DFT results

[PBEsol] Al4 In1 P2 Sb3 in R3m: E_f = -0.2 eV per atom
[PBEsol] In2CH2 in P-3m1: calculated smallest direct gap = 0.963 eV
[PET-MAD-S 1.6 (machine-learned potential)] Cd1 Mg1 Te3 Zn1 in Imm2: volume per atom = 32 Å3/atom
[r²SCAN] Al1 Ga3 O8 Zn2 in R-3m, (0001)-plane biaxial strain: +3%, cell clamped out of plane (remark: without LO-TO splitting): top zone-centre optical mode = 671 cm^-1
[PBEsol] Ge2 Ru6 Si1 in P-6: calculated band gap = 0.0 eV
[HSEsol] NbCo3Al2 in P4/mmm: D(E) averaged from about 0.2 eV below to about 0.2 eV above E_F = 0.305 states/eV per atom, Voigt–Reuss–Hill shear modulus = 133.5 GPa, VRH-averaged elastic modulus E = 334.7 GPa, elastic tensor component C11 = 396.4 GPa, elastic tensor component C12 = 142.3 GPa, elastic tensor component C13 = 143.4 GPa
[HSE06] Ge3 Ru1 Y1 in I4mm: volume per atom = 19 Å3/atom
[LDA] As1 Cs2 F6 K1 in Fm-3m: volume per atom = 18 Å3/atom
[SevenNet-l3i5+D3(BJ) (machine-learned potential)] Sr3CdS4 in Pm-3m: volume per atom = 25 Å3/atom
[PBEsol] Ni2B (dinickel boride) in I4/mcm, under biaxial strain of +2% in the (001) plane: volume per atom = 9 Å3/atom; vs measured: unstrained Ni2B (I4/mcm): volume 8.82 Å³/atom (diffraction)
[r²SCAN] H5 Na1 Rb4 in R-3m (remark: without LO-TO splitting): top zone-centre optical mode = 795 cm^-1
[HISS] Cu1 Ga2 Ti2 Zr1 in I4/mmm: D(E) averaged from about 0.4 eV below to about 0.4 eV above E_F = 0.520 states/eV per atom
[r²SCAN] Au1 Co2 Fe2 Ti1 in Imm2, under biaxial strain of +1% in the (001) plane (remark: doubtful): calculated band gap = 0.0 eV
[HSE06] thortveitite-type indium germanate in C2/m, +2.4% [100]/[010] shear strain (remark: without LO-TO splitting): top zone-centre optical mode = 1029 cm^-1
[vdW-DF-cx] N in Cmcm: calculated band gap = 6.5 eV; vs measured: N2 (Pa-3): optical gap 8.5 eV (film, 6 K, VUV absorption)
[PBEsol] Ga1 N1 Sc2 Y1 in P4/mmm: lowest optical-branch frequency at the BZ center (negative for an imaginary mode) = 99.37 cm^-1